Calculated properties

Crystal; Theory; Cell volume per atom [Å³ per atom]; measured
calciotantite (CaO11Ta4); PBE0; 12.8; volume 12.84 Å³/atom (diffraction)